Computed values

Formula  Space group  experiment  Theory  Bulk modulus [GPa]
rhombohedral BiFeO3  R3c, no. 161  bulk modulus = 100 GPa (powder, synchrotron XRD in a diamond anvil cell at room temperature)  r²SCAN+U  112